{"formula": "ordered HfS₀.₅Se₁.₅", "case": "2D sheet", "xc": "rev-vdW-DF2", "reciprocal of the direction-averaged inverse hole effective mass [mₑ]": 0.210}
{"formula": "ordered BaZr₀.₅Ti₀.₅O₃", "sg": "No. 107", "case": "at the lattice parameters of Pb₂ZrTiO₆", "experimental value": "unstrained BaZr0.5Ti0.5O3 (alloy, Pm-3m): band gap = 3.3 eV (diffuse reflectance)", "xc": "r2SCAN0", "computed band-gap energy [eV]": 5.06}
{"formula": "TaNb₅N₆", "sg": "No. 187", "case": "+2.4% biaxial strain in (0001), no Poisson relaxation", "xc": "DFT (PBE)", "average nearest-neighbor distance [Å]": 2.243, "minimum first-shell distance around Ta [Å]": 2.242, "longest center-to-vertex distance in the Ta coordination polyhedron [Å]": 2.242}
{"formula": "Ga₅AlAs₃Sb₃", "sg": "No. 146", "xc": "r2SCAN meta-GGA", "remark": "doubtful: it includes the strain energy of another functional's geometry", "formation energy [eV atom⁻¹]": -0.31}
{"formula": "MgCu₄O₅", "sg": "No. 119", "xc": "PET-OMat-S (machine-learned potential)", "single-crystal elastic constant C44 [GPa]": 38.38}
{"formula": "PbSn", "sg": "No. 221", "xc": "WC", "formation energy [eV atom⁻¹]": 0.04}
{"formula": "ScSi₂TaO₈", "sg": "No. 119", "case": "+1.5% biaxial strain in (110), no Poisson relaxation", "xc": "DFT (PBEsol)", "remark": "doubtful", "reciprocal of the direction-averaged inverse hole effective mass [mₑ]": 2.525}
{"formula": "alpha-quartz SiO₂", "case": "-1% (0001) biaxial strain", "experimental value": "unstrained SiO2 (quartz, P3121): band gap = 9.0 eV (approximate)", "xc": "HSE06@PBE", "computed band-gap energy [eV]": 7.73}
{"formula": "Cd₅HgS₆", "sg": "No. 8", "case": "+1.5% (001) biaxial strain", "xc": "PET-OMat-S+D3(BJ) (machine-learned potential)", "E_strain [meV atom⁻¹]": 3.300, "mean in-plane stress (negative in compression) [GPa]": 1.380}
{"formula": "ordered InP₀.₂₅As₀.₅Sb₀.₂₅", "sg": "No. 25", "xc": "DFT (PBE)", "remark": "without LO-TO splitting", "highest-frequency Γ mode without LO–TO splitting [cm⁻¹]": 288}
{"formula": "wurtzite AlN", "sg": "P63mc", "case": "-3% uniaxial strain along [11-20]", "experimental value": "unstrained AlN (P63mc): volume = 10.43 Å³/atom (diffraction)", "xc": "DFT (PBE)", "atomic volume [Å³ per atom]": 10.5}
{"formula": "Na6Cl5I", "sg": "Cmmm", "case": "+1% biaxial strain in the (001) plane", "xc": "PET-MAD-S 1.6 (machine-learned potential)", "atomic volume [Å³ per atom]": 24.4}
{"formula": "ordered GaSe₀.₇₅S₀.₂₅", "sg": "No. 156", "xc": "PBE+D3(BJ)", "cell parameter a [Å]": 3.738, "lattice parameter c [Å]": 15.75, "mass per unit volume [g/cm^3]": 4.774, "average nearest-neighbor distance [Å]": 2.444, "minimum first-shell distance around Ga [Å]": 2.394, "longest center-to-vertex distance in the Ga coordination polyhedron [Å]": 2.472}
{"formula": "La₂S₂Te", "sg": "No. 139", "xc": "HSE06@PBE", "computed direct gap E_g,dir [eV]": 2.088}
{"formula": "YInAlN3", "sg": "Imm2", "xc": "MACE-MPA-0 (machine-learned potential)", "remark": "without LO-TO splitting", "highest-frequency Γ mode without LO–TO splitting [cm⁻¹]": 548}
{"formula": "Tl₂MnGe₂O₆", "sg": "No. 43", "xc": "PBE+U", "cell parameter a [Å]": 8.148, "b lattice parameter [Å]": 24.84, "lattice parameter c [Å]": 7.801}
{"formula": "IrCo₆", "sg": "No. 63", "xc": "DFT (PBEsol)", "N(E) within ~0.4 eV of E_F [states/eV per atom]": 1.324, "spin polarisation near the Fermi level [%]": -40.63, "highest spin magnetic moment among all atomic sites [μB]": 1.735}
{"formula": "cubic perovskite PbSnO3", "sg": "Pm-3m", "experimental value": "PbSnO3 (Fd-3m): volume = 15.39 Å³/atom (diffraction)", "xc": "MACE-MPA-0 (machine-learned potential)", "atomic volume [Å³ per atom]": 14.0}
{"formula": "cubic ZrC", "experimental value": "formation enthalpy = -192 kJ/mol, or -0.995 eV/atom", "xc": "revPBE", "formation energy [eV atom⁻¹]": -0.92}
{"formula": "Ca₂TiSnO₆", "sg": "No. 123", "case": "pressure: 9 GPa", "xc": "PET-OMat-S (machine-learned potential)", "atomic volume [Å³ per atom]": 12.0}
{"formula": "Ag", "experimental value": "longitudinal speed of sound = 3704 m/s (293 K), transverse speed of sound = 1.59 km/s (polycrystal, 293 K), Debye temperature = 225 K (compiled low-temperature limit)", "xc": "GFN1-xTB (tight binding)", "polycrystalline longitudinal sound velocity [km/s]": 3.863, "shear sound speed (polycrystalline) [km/s]": 1.493, "Debye temperature Θ_D from the average sound velocity [K]": 189.2}
{"formula": "ordered Al₀.₇₅Ga₀.₂₅As", "sg": "No. 215", "xc": "revPBE+D3(BJ)", "atomic volume [Å³ per atom]": 22.3}
{"formula": "perovskite BaSnO₃", "xc": "DFT (PBE)", "formation energy [eV atom⁻¹]": -2.17}
{"formula": "GeSi5N8", "sg": "Pm", "xc": "DFT (PBEsol)", "electron effective mass m* [mₑ]": 0.47}